First-principles data

r2SCAN predicts that MnPtF6 (Fm-3m) has a theoretical minimum direct band gap of 1.49 eV. Measurements on Pb2ScNbO6 (alloy, Pm-3m) find a band gap of 3.2 eV (optical absorption edge). r²SCAN+rVV10 predicts that Pb2ScNbO6 (R3m) has a theoretical band gap of 3.3 eV.